DFT results

GFN1-xTB (tight binding) predicts that InAl3P2As2 in Cm, monoclinic has an incompressibility of 65 GPa.
PET-OMAD-S+D3(BJ) (machine-learned potential) predicts that InAl2Ga3Te3Se3 in Cm, monoclinic has an incompressibility of 31 GPa.
DFT (PBEsol) predicts that TaGeSb in P4/nmm, tetragonal has an incompressibility of 141 GPa.
DFT (r2SCAN) predicts that Ir4CuAuZn6 in C2/m, monoclinic has an incompressibility of 195 GPa.
PET-OMat-S (machine-learned potential) predicts that Mn3CrCo4Ge4 in C2/m, monoclinic has an incompressibility of 148 GPa.
DFT (PBEsol) predicts that VIr3 in P63/mmc, hexagonal has an incompressibility of 356 GPa.
DFT (PBEsol) predicts that Ra2LuSbO6 in Fm-3m has an incompressibility of 143 GPa.
DFT (PBEsol) gives Cu6Zn5Ge in P2/m, monoclinic an incompressibility of 133 GPa.
EAM (force field) gives Ag5Cu4 in I4/mmm an incompressibility of 114 GPa.
DFT (r2SCAN) gives CaPdO3 in Cmcm an incompressibility of 162 GPa.
As measured, GeO2 (Pbcn) has a bulk modulus of 256 GPa (powder, diamond-anvil X-ray diffraction). DFT (r2SCAN) predicts that α-PbO2-type GeO2 has an incompressibility of 263 GPa.
DFT (r2SCAN) gives HfZr3O in Pm-3m, cubic an incompressibility of 135 GPa.
DFT (PBEsol) predicts that TiRh2Sn in I4/mmm, tetragonal has an incompressibility of 207 GPa.
PET-OMat-S (machine-learned potential) gives Al2BPAs2 in P3m1, trigonal an incompressibility of 81 GPa.
hybrid DFT (HSE06) gives CuCd2AlS4 in I-4, tetragonal (remark: doubtful: the differences between the cells may be largely numerical noise or rounding) an incompressibility of 84 GPa.
MACE-MPA-0 (machine-learned potential) gives Zn2Ta3NbN8 in R-3m, rhombohedral an incompressibility of 184 GPa.
MACE-MPA-0 (machine-learned potential) predicts that Ni2CuAl in R-3m, rhombohedral has an incompressibility of 157 GPa.
DFT (PBEsol) predicts that Ca4Ru4B3C in I4mm, tetragonal (remark: doubtful) has an incompressibility of 44 GPa.
MACE-MPA-0 (machine-learned potential) predicts that LaPtPd4 in Cmmm, orthorhombic has an incompressibility of 126 GPa.
DFT (r2SCAN) predicts that NbCoPb in F-43m, cubic has an incompressibility of 157 GPa.
PET-MAD-S 1.6+D3(BJ) (machine-learned potential) predicts that BaSr3Pt4Te4 in C2/m, monoclinic has an incompressibility of 67 GPa.
PET-OMat-S (machine-learned potential) predicts that CoMg7Zn in P-6, hexagonal has an incompressibility of 43 GPa.
DFT (PBEsol) predicts that MgHgZn2Se4 in Cm, monoclinic has an incompressibility of 55 GPa.
DFT (PBEsol) predicts that Ti2WCo3Ge3 in Amm2, orthorhombic has an incompressibility of 209 GPa.
SevenNet-l3i5+D3(BJ) (machine-learned potential) gives Ca2ScBiO6 in P21/c an incompressibility of 139 GPa.
rVV10 gives SnPt3S4Se4 in P-3m1, trigonal an incompressibility of 49 GPa.
DFT (PBEsol) predicts that B12SbP in R3m, rhombohedral has an incompressibility of 184 GPa.
PET-OMAD-S (machine-learned potential) gives Ta2CuPtPd12 in I4/mmm, tetragonal an incompressibility of 207 GPa.
DFT (r2SCAN) predicts that Pt2SeS in P4/mmm, tetragonal has an incompressibility of 155 GPa.
SevenNet-l3i5 (machine-learned potential) predicts that Heusler TiRu2Si has an incompressibility of 266 GPa.
Experiment gives CuGaSe2 (chalcopyrite, I-42d) a bulk modulus of 71 GPa. hybrid DFT (HSE06) gives CuGaSe2 in I-42m, tetragonal an incompressibility of 30 GPa.
PET-OMat-S (machine-learned potential) gives Ti2CrRh in P4/mmm, tetragonal an incompressibility of 165 GPa.